Crystal & Space group & Case & Theory & Remark & Result & measured \\
\hline
Ag$_{2}$GePbS$_{4}$ & Ama2 & neutral vacancy on the S sublattice, S-rich conditions & r²SCAN & - & formation energy 1.4 eV & - \\
4H-gallium selenide & - & - & HSE & - & theoretical bandgap energy 1.9 eV & GaSe (P63mc): band gap = 3.5 eV (film, 1 layer, 77 K, scanning tunnelling spectroscopy) \\
HfIn$_{2}$S$_{3}$ & P2$_{1}$/m & - & HSE & - & magnetization M 0.0 Bohr magnetons per atom & - \\
OSe$_{47}$Si$_{24}$ & P1 & (01$\bar{1}$) slab & r2SCAN+rVV10 & - & E$_{surf}$ 0.1 J m-2 & - \\
Bi$_{2}$CaMg$_{2}$ & P$\bar{3}$m1 & - & DD-r2SCANH with spin-orbit coupling & - & bandgap difference (lowest direct − fundamental, DD-r2SCANH) 0.03 eV & - \\
MgZr4N5 & I4/m & (001) surface & the study of adsorption in HSE06+D4 (starting from r2SCAN's structures) & - & HSE06-D4 E$_{ad}$ of H -0.12 eV; HSE06-D4 E$_{ad}$ of S -1.16 eV; E$_{ads}$(H) − E$_{ads}$(S) (HSE06+D4) 1.04 eV & - \\
scandium disilicate & P2$_{1}$/c & - & r2SCAN+rVV10 & - & theoretical bandgap energy 5.3 eV & - \\
CN$_{36}$Sc$_{30}$Ta$_{6}$ & Cm & spin-unpolarized & r²SCAN & - & enthalpy of formation -2.0 eV per atom & - \\
chalcopyrite copper gallium sulfide & I$\bar{4}$2d & - & r²SCAN & - & electron density-of-states effective mass 0.18 m_e; valence-band DOS effective mass 0.94 m_e; smallest splitting between the lowest and next conduction bands near the conduction band minimum 1.03 eV; smallest principal value of the conduction-band effective mass tensor 0.18 m_e; largest principal value of the conduction-band effective mass tensor 0.19 m_e; energy separation between the CBM and the opposite-spin conduction band edge 0.00 eV & electron mass = 0.13 m_e (phase-shift-difference) \\
SrZrO3 & Pnma & - & HSE & - & theoretical minimum direct band gap 5.37 eV & - \\
K2ZnS2 & Ibam & - & HSE & - & theoretical minimum direct band gap 3.82 eV & band gap = 3.9 eV (powder, diffuse reflectance) \\
Ba$_{15}$O$_{48}$PbTi$_{4}$Zr$_{12}$ & R3m & - & r2SCANh & - & theoretical SOC-corrected band gap 4.12 eV; crystallographic density D$_{x}$ 6.28 g cm⁻³; decomposition energy ΔE$_{d}$ (compound minus competing phases) 12 meV/atom & - \\
AgAl$_{4}$Cu$_{15}$ & P4/mmm & - & r²SCAN & - & bulk modulus 150 GPa & - \\
BaF$_{6}$NaY & P3 & - & r²SCAN & - & bulk modulus 69 GPa & - \\
HfW$_{4}$Zr & F$\bar{4}$3m & (311) slab & r²SCAN & on the second side of (311), next to W & dissociation barrier of adsorbed H$_{2}$ (r2SCAN) 0.00 eV; transition-state (TS) energy for H$_{2}$ splitting at the r2SCAN level -0.63 eV & - \\
Mg$_{3}$SSe$_{2}$ & P$\bar{3}$m1 & - & r²SCAN & - & enthalpy of formation -1.5 eV per atom & - \\
pyrochlore Ir$_{2}$La$_{2}$O$_{7}$ & - & neutral vacancy on the O sublattice & r²SCAN & - & change in total cell magnetization due to one vacancy 3.03 μ_B & - \\
Rh3Pb7 & Im-3m & (100) surface & r²SCAN & - & E$_{surf}$ 0.5 J m-2 & - \\
zinc-blende beryllium polonide & - & - & r2SCAN+rVV10 & - & shear modulus μ 35 GPa; E 86 GPa & - \\
AsTeZr & Immm & - & HSE & - & theoretical bandgap energy 0.0 eV & - \\
rubidium cadmium chloride & Pnma & - & r2SCAN+rVV10, with faces that a learned potential relaxed and DFT didn't & - & E$_{f}$ (5 nm NP, from slabs relaxed by MLIP, not DFT) -1.766 eV per atom & - \\
Y16RhSi31 & Fmm2 & - & r²SCAN & - & magnetization M 0.0 Bohr magnetons per atom & - \\
InTi$_{2}$Zn & P4/mmm & - & r²SCAN & - & volume 17 Å3/atom & - \\
Ta3Co3C & Fd-3m & (110) surface & r²SCAN & - & E$_{surf}$ 2.8 J m-2 & - \\